* rhombohedral bismuth selenide (space group R-3m, No. 166): r²SCAN+rVV10 computed band gap 0.59 eV; vs experiment: band gap 0.27 eV (tetradymite, 298 K)
* CdS4Sn3 (space group R-3m, No. 166), +3% uniaxial strain parallel to [0001]: MS2 (remark: doubtful: the gap is so narrow that the bands may be crossed or inverted) computed band gap 0.06 eV
* CdMgO4Zn2 (space group Pm, No. 6), (100)-plane biaxial strain: +2%: HSE06@PBE computed band gap 2.33 eV
* TlGaPAs (space group Pmm2), +1.5% biaxial strain in the (001) plane: AM05 computed band gap 0.00 eV
* cadmium sulfide (CdS) (space group P63mc, No. 186): HSE06@PBE computed band gap 1.92 eV; vs experiment: CdS (hexagonal (greenockite)): band gap 2.42 eV (direct)
* aluminum phosphate (AlPO4) (space group I-4, No. 82): GW (G0W0 from PBE) computed band gap 8.97 eV; vs experiment: AlPO4 (phase not stated): optical gap 8.1 eV
* Hf7NbC4 (space group R3m): rev-vdW-DF2 computed band gap 0.00 eV
* Ba2BiNbO6 (space group Pmm2, No. 25): HSE06@PBE computed band gap 2.75 eV; vs experiment: Ba2BiNbO6 (double perovskite, R-3): band gap 2.8 eV (film, 300 K, UV-vis-NIR absorption)
* Ge2SSe (space group Pmn21): GGA-PBE computed band gap 0.78 eV; vs experiment: Ge2SSe (alloy, Pnma): band gap 1.38 eV (polarised absorption and photoreflectance)
* CdHgSTe (space group P3m1, No. 156), -1.2% uniaxial strain parallel to [0001]: HSE06 hybrid DFT computed band gap 0.46 eV
* CO2Ti2 (space group I-4m2, No. 119), P = 8 GPa: B3LYP computed band gap 2.14 eV
* Cd2SeTe (space group P3m1, No. 156): GW (G0W0 from PBE) computed band gap 0.89 eV
* Hf2N6Nb3Ti (space group P3m1, No. 156), -1.5% uniaxial strain parallel to [11-20]: GGA-PBEsol computed band gap 0.00 eV
* GaPt7 (space group Fm-3m, No. 225): AM05 computed band gap 0.00 eV
* GaGeHSr (space group P3m1, No. 156), (10-10)-plane biaxial strain: -1%: GGA-PBE computed band gap 0.41 eV
* Cd2MgTe3 (space group P3m1, No. 156), under biaxial strain of +2% in the (0001) plane, other dimensions fixed: HSE06@PBE computed band gap 1.71 eV